crystal, symmetry, case, expt., functional, result
RuNi₃Si₂, "Pmc2₁, #26", -, -, r²SCAN, reflectivity for light of wavelength 450 nm 47 %; reflectivity for light of wavelength 550 nm 49 %; reflectivity for light of wavelength 633 nm 51 %; reflectivity for light of wavelength 650 nm 52 %
Ir₂HfScLa, "I-4m2, #119", -, -, r²SCAN, bulk resistivity times mean free path along the axis where the product is largest 29.5 ×10⁻¹⁶ Ω m²
PdIrYCa, "F-43m, #216", -, -, r²SCAN, average partial charge on calcium by Bader partitioning 1.30 e; average partial charge on yttrium by Bader partitioning 1.68 e; average partial charge on iridium by Bader partitioning -1.86 e; average partial charge on palladium by Bader partitioning -1.12 e
Cs2NpI2Br4, I4/mmm, -, -, r2SCAN+rVV10 shifted to the HSE06 gap, theoretical offset of the absorption onset above the band gap 0.38 eV; optical absorption edge at 10 μm⁻¹ (direct transitions only) 3.73 eV; absorption coefficient at 589 nm from direct transitions 0.00 per μm; photovoltaic efficiency limit of a 0.5 μm film from direct optical transitions 5.0 %
FeLa₃C₄, "C2/m, #12", -, -, r²SCAN, plasma frequency 1.93 eV; RMS Fermi velocity 2.55 ×10⁵ m/s; figure of merit ρ_0λ 36.9 ×10⁻¹⁶ Ω m²; lowest Drude plasma frequency 1.40 eV; largest intraband plasma frequency 2.37 eV; ρ × λ (best axis) 26.7 ×10⁻¹⁶ Ω m²
Sr8MgIn2, Immm, -, -, r²SCAN, net magnetization 0.017 T; electron spin polarisation at ε_F 9 %
InCuPd₁₄, "Amm2, #38", -, -, r²SCAN, bulk resistivity times mean free path along the axis where the product is largest 15.9 ×10⁻¹⁶ Ω m²; current spin polarization 13 %
InBaF₅, "P2₁/c, #14", -, -, r²SCAN, stiffness coefficient c11 107 GPa; stiffness coefficient c12 25.3 GPa; stiffness coefficient c13 24.7 GPa; stiffness coefficient c22 84.1 GPa; stiffness coefficient c23 21.0 GPa; stiffness coefficient c33 93.9 GPa
SnBa₂, "Pnma, #62", -, -, r²SCAN, stiffness coefficient c11 25.5 GPa; stiffness coefficient c12 15.0 GPa; stiffness coefficient c13 14.7 GPa; stiffness coefficient c22 38.4 GPa; stiffness coefficient c23 17.9 GPa; stiffness coefficient c33 41.1 GPa
Sn₂AgNaBr₆, "R3, #146", -, -, r2SCAN+rVV10, energy above the ground-state hull 39 meV atom⁻¹; crystal binding energy relative to isolated atoms 2.92 eV/atom; volumetric mass density 4.44 g cm⁻³; formation enthalpy with spin-orbit coupling -0.899 eV/atom
EuFrSiS₄, "P2₁2₁2₁, #19", -, -, r2SCAN+rVV10, energy above the ground-state hull 0.0 meV atom⁻¹; volumetric mass density 4.50 g cm⁻³; formation enthalpy with spin-orbit coupling -1.520 eV/atom
Mg8Rh2In, C2/m, -, -, r²SCAN, d_NN(Mg–Rh) 2.57 Å; d_NN(Mg–In) 2.98 Å
GaPO₄, "Cc, #9", -, "GaPO4 (P3121): volume = 12.74 Å³/atom (293 K, diffraction)", r²SCAN, mean atomic volume 13 Å3/atom
Ga₅Co, "I4/mcm, #140", -, -, r²SCAN, cobalt 3d occupation number per atom 8.0; centre of gravity of the occupied Co 3d states with respect to the Fermi energy -1.69 eV; gallium 4s occupation number per atom 1.1; centre of gravity of the occupied Ga 4s states with respect to the Fermi energy -6.23 eV; gallium 4p occupation number per atom 2.0; centre of gravity of the occupied Ga 4p states with respect to the Fermi energy -4.10 eV
Ga₃RhRu₂Pa₃, "P-62m, #189", -, -, r²SCAN, principal component of the electric field gradient at the gallium site -4.80 ×10²¹ V/m²; Ga quadrupolar asymmetry parameter η_Q 0.14; absolute value of eQV_zz/h at the gallium nucleus 19.9 MHz; max. NQR freq. (Ga) 9.96 MHz
Rb2Ga2Sb2Se, C2/m, 121Sb Mössbauer spectrum, -, r2SCAN+rVV10, Sb Mössbauer isomer shift with respect to InSb -0.02 mm/s; Mössbauer quadrupole coupling of antimony 4.52 mm/s; principal component of the electric field gradient at the antimony site -10.3 ×10²¹ V/m²; Sb quadrupolar asymmetry parameter η_Q 0.47